Computed values

| Crystal | Space group | Case | Method | Remark | Result | experimental value |
|---|---|---|---|---|---|---|
| MgZnO2 | P3m1, no. 156 | - | DFT-LDA | - | average volume per atom 11.5 Å^3/atom | - |
| ZnHgI4 | P-4m2, no. 115 | -2.4% biaxial strain in the (001) plane | PBE+D3(BJ) | - | lowest zone-centre optic mode frequency (negative when imaginary) 13.93 1/cm | - |
| rock-salt barium monoselenide | Fm-3m, no. 225 | at 1.5 GPa | DFT (PBEsol) | - | effective mass of electrons 0.38 m0 | - |
| Sr2Ga3Al5 | P2, no. 3 | at 3 GPa | DFT (PBEsol) | - | average DOS within approximately ±0.2 eV of the Fermi level 0.233 states/eV per atom | - |
| MgPb | P63/mmc, no. 194 | - | DFT (PBEsol) | - | calculated energy band gap 0.00 eV | - |
| LiNi | Pm-3m, no. 221 | - | DFT (PBEsol) | - | density 5.019 g/cc; a-axis lattice constant 2.790 Å | - |
| BiGa3Se2Te4 | R3m, no. 160 | - | optB88-vdW | - | average DOS within approximately ±0.2 eV of the Fermi level 0.300 states/eV per atom | - |
| Rb2PtC2 | P-3m1, no. 164 | on the lattice of K2PtC2 | DFT (PBE) | without LO-TO splitting | maximum zone-center phonon frequency (no LO-TO splitting) 1809 1/cm | unstrained Rb2PtC2 (P-3m1): highest zone-centre phonon 1833 cm⁻¹ (powder, Raman) |
| Cd2SeTe | P3m1, no. 156 | -1.6% biaxial strain in the (0001) plane | DFT (PBEsol) | - | a-axis lattice constant 4.362 Å; unit cell dimension c 7.355 Å; density 5.910 g/cc; nearest-neighbor distance averaged over all atoms 2.661 Å; minimum first-shell distance around Te 2.750 Å; maximum distance from Te to its first-shell neighbors 2.796 Å | - |
| Li4AsH | I41/a, no. 88 | -2.25% uniaxial strain along [001] | revPBE | - | m_h* (harmonic average over directions) 0.980 m0; ΔE vs. the undeformed cell 0.956 meV per atom; axial stress under uniaxial loading (tensile positive) -1.331 GPa | - |
| NiCuSn2 | Pmma | - | RPBE | - | formation energy -0.11 eV per atom | - |
| SrHf3O6 | P4/mmm, no. 123 | - | DFT (PBEsol) | - | average volume per atom 13.5 Å^3/atom | - |
| AuNiB | Pmn21, no. 31 | - | WC | - | lowest zone-centre optic mode frequency (negative when imaginary) 80.59 1/cm | - |
| ScAlN2 | Pna21 | -2.25% biaxial strain in the (100) plane, other dimensions held | SevenNet-0 (machine-learned potential) | doubtful: it relaxed to a cell whose proportions differ from the given one's by over 8% | ΔE vs. the undeformed cell 14.52 meV per atom; avg. in-plane stress (+ = tension) -8.677 GPa | - |
| YScAl2N4 | Pmm2, no. 25 | -3% uniaxial strain along [100] | PET-OMAD-S (machine-learned potential) | - | average volume per atom 10.4 Å^3/atom | - |
| MgZn2O3 | Cmc21, no. 36 | Cmc21 order with 33% unlike pairs | rigid-ion Morse (force field) | - | average volume per atom 11.8 Å^3/atom | - |
| Co2PtCu4 | R3m, no. 160 | -3.6% biaxial strain in the (0001) plane | DFT (PBEsol) | - | average volume per atom 11.3 Å^3/atom | - |
| BC8 carbon | - | +1.2% biaxial strain in the (110) plane | DFT (PBEsol) | - | average volume per atom 5.6 Å^3/atom | unstrained C (Fd-3m): volume 5.67 Å³/atom (293 K, diffraction) |
| IrCuAl2 | Cmmm, no. 65 | - | DFT-LDA | - | density 8.328 g/cc; nearest-neighbor distance averaged over all atoms 2.511 Å; a-axis lattice constant 5.280 Å; length of lattice vector b 8.655 Å; unit cell dimension c 8.108 Å; avg. NN distance at the Ir site (10 neighbors) 2.546 Å | - |
| IrRhPt6 | P-6m2, no. 187 | - | vdW-DF2 | - | average DOS within approximately ±0.2 eV of the Fermi level 1.856 states/eV per atom | - |
| AlNi | R-3m, no. 166 | - | EAM (force field) | doubtful: it relaxed to a cell whose proportions differ from the given one's by over 8% | lowest zone-centre optic mode frequency (negative when imaginary) 115.7 1/cm | - |
| Y2Sc2AlInAs6 | P2/m, no. 10 | - | DFT (PBEsol) | - | average DOS within approximately ±0.4 eV of the Fermi level 0.245 states/eV per atom | - |
| Hf3N2O3 | Cmcm, no. 63 | - | rev-vdW-DF2 | - | effective mass of electrons 0.93 m0 | - |
| antifluorite dirubidium oxide | - | - | LAK | - | lowest zone-centre optic mode frequency (negative when imaginary) 108.2 1/cm | - |